MgCN2 in R-3m (uniaxially strained by -3% along [0001]) was studied in evGW0@r2SCAN, where its calculated bandgap equals 6.6 eV. BaAg2GeSe4 in I-42m was studied in PET-MAD-S 1.6 (machine-learned potential), where its atomic volume equals 27 A^3/atom. In the lab, BaAg2GeSe4 (I222) shows a volume of 26.44 Å³/atom (diffraction). HfS2 in P6_3/mmc was studied in HSE06+D3, where its atomic volume equals 23 A^3/atom. Within r2SCAN, Cr4Zn2CS in P-3m1 (remark: not the ground state; doubtful: it relaxed to a cell whose proportions differ from the given one's by over 8%) is found to have a transverse acoustic velocity vT in polycrystalline form of 3.291 km/s and an elastic Debye temperature θD of 458.3 K. A 2D sheet of BiSbTe3 was studied in PBEsol, where its conduction band minimum below the vacuum level equals 4.4 eV. Within GFN1-xTB (tight binding), Ag7Cu in Fm-3m is found to have a bulk elastic modulus of 109 GPa. CaAl2P2 in P6_3/mmc was studied in PBEsol, where its calculated bandgap equals 0.2 eV. Within MACE-MPA-0 (machine-learned potential), monoclinic Cr5Te8 in C2/m is found to have a formation energy of -0.2 eV/atom.